Simulation summary

Ba1 O8 Sn2 Sr3 (Amm2, #38) was studied in PBEsol, where its cell volume per atom equals 15 Å³ per atom. Within HSE06, Al3 In1 Sb4 (P1, #1) is found to have a cell volume per atom of 31 Å³ per atom. Within Stillinger-Weber (force field), Cd1 Hg6 S2 Se1 Te4 (Cm, #8) is found to have a cell volume per atom of 30 Å³ per atom. Ag1 In1 Ni1 Pd2 (Cm, #8) was studied in r²SCAN, where its cell volume per atom equals 16 Å³ per atom. Within r²SCAN, Al1 As1 In3 P1 Sb2 (Amm2, #38) is found to have a cell volume per atom of 29 Å³ per atom. Gd2Si2O7 (P21/c) was studied in rigid-ion Morse (force field), where its cell volume per atom equals 13 Å³ per atom. Experimentally, Gd2Si2O7 (P-1) has a volume of 12.29 Å³/atom (diffraction). Within EAM (force field), Ti3MoCo2 (P4/mmm) is found to have a cell volume per atom of 15 Å³ per atom. Ag1 Ga1 In1 Na1 Te4 (I4̄, #82) was studied in LDA, where its cell volume per atom equals 33 Å³ per atom. Cu1 K2 Nb1 Se4 (Fddd, #70) was studied in PBEsol, where its cell volume per atom equals 28 Å³ per atom. In2Ga6Se7S (Cm) was studied in r2SCAN+D4, where its cell volume per atom equals 26 Å³ per atom. Within r2SCAN-L, Ba2SH2 (P-3m1) is found to have a cell volume per atom of 25 Å³ per atom. Within PBEsol, low-temperature orthorhombic NaCN (Pmmn, #59) is found to have a cell volume per atom of 16 Å³ per atom. orthorhombic-I ZrO₂ (Pbca, #61) was studied in SevenNet-0 (machine-learned potential), where its cell volume per atom equals 12 Å³ per atom. In the lab, ZrO2 (P21/c) shows a volume of 11.88 Å³/atom (diffraction). Np1 O1 (Fm3̄m, #225) was studied in LDA+U, where its cell volume per atom equals 14 Å³ per atom. Within PBEsol, ScAg3AsPO8 (Cm) is found to have a cell volume per atom of 13 Å³ per atom. Pd7 Pt1 Sn1 (Fmm2, #42) was studied in r²SCAN, where its cell volume per atom equals 15 Å³ per atom. Ba3 La2 O9 Y2 (R3, #146) was studied in SevenNet-l3i5 (machine-learned potential), where its cell volume per atom equals 19 Å³ per atom. Cu1 Ni8 (I4/mmm, #139) was studied in SevenNet-l3i5 (machine-learned potential), where its cell volume per atom equals 11 Å³ per atom. Ca3CdO2S2 (Pmm2) was studied in HSE06, where its cell volume per atom equals 19 Å³ per atom. Within EAM (force field), TaMo10 (C2/m) is found to have a cell volume per atom of 16 Å³ per atom. Nb1 W1 (Amm2, #38) was studied in SevenNet-l3i5 (machine-learned potential), where its cell volume per atom equals 17 Å³ per atom. Si2GeSn (P2/m) was studied in PET-OMat-S (machine-learned potential), where its cell volume per atom equals 25 Å³ per atom. CdI2-type TiTe₂ was studied in r2SCAN+D3(BJ), where its cell volume per atom equals 27 Å³ per atom. Experimentally, it has a volume of 26.76 Å³/atom (diffraction). Within PBEsol, Ba4 Cd4 Pd5 Rh3 (Cm, #8) is found to have a cell volume per atom of 25 Å³ per atom.